| compound | space group | system | functional | remark | highest zone-center phonon frequency [cm⁻¹] | lab value |
|---|---|---|---|---|---|---|
| Fr2SbIBr4 | I4mm | - | PBEsol | without LO-TO splitting | 194 | - |
| CuCaF4 | P21/c | - | SevenNet-l3i5 (machine-learned potential) | without LO-TO splitting | 478 | - |
| Hf4S5Te3 | Pm | +1.6% uniaxial strain parallel to [100] | rVV10 | without LO-TO splitting | 299 | - |
| TaTi3Se6Te2 | P2/m | constrained to the Hf3TaSe6Te2 lattice | rVV10 | without LO-TO splitting | 253 | - |
| AgAlS2 (silver thioaluminate) | P3m1 | (0001) plane strained biaxially by +3% | r²SCAN | without LO-TO splitting | 418 | - |
| HRhO2 | Pmn21 | - | HSE06+D3(BJ) | without LO-TO splitting | 3758 | - |
| VCrBa2SO5 | I4mm | - | r²SCAN | not the ground state; without LO-TO splitting | 624 | - |
| In3NiCo2 | C2/m | - | r²SCAN | without LO-TO splitting | 224 | - |
| orthorhombic diantimony triselenide | Pnma | - | rVV10 | without LO-TO splitting | 206 | highest zone-centre phonon = 213 cm⁻¹ (at 300 K, by Raman spectroscopy, on a single crystal) |
| Pd2Hf | P6/mmm | - | PET-OMat-S (machine-learned potential) | without LO-TO splitting | 220 | - |
| Pb7STe6 | R-3m | - | PET-OMAD-S (machine-learned potential) | without LO-TO splitting | 181 | - |
| GaScAg2SSe3 | P1 | - | PBEsol | without LO-TO splitting | 350 | - |
| SnSiGe2 | Pm | +2% uniaxial strain along [010] | GFN1-xTB (tight binding) | without LO-TO splitting | 367 | - |
| Ga5PdSc | P4/mmm | - | PBEsol | without LO-TO splitting | 247 | - |
| PbZrCaSrO6 | R3 | - | PBEsol | without LO-TO splitting | 692 | - |
| NiMo | P4/mmm | - | HISS | without LO-TO splitting | 244 | - |
| ZnAg2Au | P4/mmm | - | PBEsol | without LO-TO splitting | 179 | - |
| Au2K3I | P4/mmm | - | PBEsol | without LO-TO splitting | 140 | - |
| cubic trihafnium tetranitride | - | +3% uniaxial strain parallel to [110] | PBEsol | without LO-TO splitting | 675 | - |
| NiMoGe2 | P4mm | - | PET-OMat-S (machine-learned potential) | without LO-TO splitting | 231 | - |
| Heusler InCu2Zr | - | - | PET-OMAD-S (machine-learned potential) | without LO-TO splitting | 190 | - |
| BaHfV2O8 | P-3m1 | +2% biaxial strain in the (10-10) plane | PBEsol | without LO-TO splitting | 968 | - |
| Au2BeBr4 | I-42m | - | PBEsol | without LO-TO splitting | 479 | - |
| CaSrCs2Cl6 | Fm-3m | - | r²SCAN | without LO-TO splitting | 271 | - |